First-principles data

HSE06@PBE predicts that LiInW₂O₈ (lithium indium tungstate) in C2/c, no. 15 (+1.5% [100]/[010] shear strain) has a calculated minimum direct energy gap of 5.013 eV. PBEsol predicts that ZrHf₂O₆ in C222, no. 21 (1.5 GPa) has an atomic volume of 24.1 Å³/atom. revTPSS predicts that ScInN2 in Cm has a calculated band gap Eg of 1.38 eV. r2SCAN gives HfGeO4 in R-3m an atomic volume of 25.1 Å³/atom. When HfGeO4 (I41/a) is measured, the volume is 10.34 Å³/atom (diffraction). PBE predicts that RhPd₂ in C2/m, no. 12 ([100] axis strained by -2.25%, remaining dimensions unchanged) has a density of states N(E) averaged over approximately EF ± 0.2 eV of 1.927 states/eV per atom, a strain energy of 7.575 meV/atom and a uniaxial stress (+ tensile, − compressive) of -7.696 GPa. revTPSS predicts that CdMgC₂S₆ in R3̄, no. 148 (+1% (0001) biaxial strain, out-of-plane dimension fixed) has a calculated minimum direct energy gap of 1.505 eV. PBEsol gives CoNi₄Si₁₀ in C2/m, no. 12 ((001) plane strained biaxially by +1%) a calculated band gap Eg of 0.00 eV. PBEsol gives MgIr₆Ga₆ in P6/mmm, no. 191 an E_form of -0.27 eV per atom. r2SCAN gives Hf₂TiNbN₄ in P2/m, no. 10 a density of states N(E) averaged over approximately EF ± 0.4 eV of 0.354 states/eV per atom. PBEsol gives ScPb₂VO₆ in Amm2, no. 38 a CBM effective mass of 1.41 m0. HSE06@PBE predicts that InAlSb₂ in R3m, no. 160 has a calculated band gap Eg of 1.06 eV. r2SCAN+D3(BJ) gives GaB7P8 in Pmm2 an atomic volume of 17.2 Å³/atom.